DFT results

Formula & Symmetry & experimental value & Theory & Result \\
\hline
pyrochlore Sn$_2$Gd$_2$O$_7$ & - & band gap = 4.9 eV (experimental value quoted from Pei et al.) & HSE & calculated least direct gap 4.53 eV \\
Cu$_2$Nb(10$\bar{1}$1) slab & #191 & - & r²SCAN & work function 4.38 eV \\